crystal	space group	measured	functional	result
inverse perovskite LiSrH3	Pm-3m	-	PBEsol	lowest optical phonon at the zone centre (negative if imaginary) 298.7 cm⁻¹
sulvanite copper tantalum sulfide	-	Cu3TaS4 (P-43m): refractive index = 2.19 (film, at 852 nm, optical interference fringes)	PBE	lowest optical phonon at the zone centre (negative if imaginary) 89.42 cm⁻¹; mean electronic relative permittivity 5.962; long-wavelength refractive index (mean over directions) 2.442; birefringence (extraordinary less ordinary index) 0.000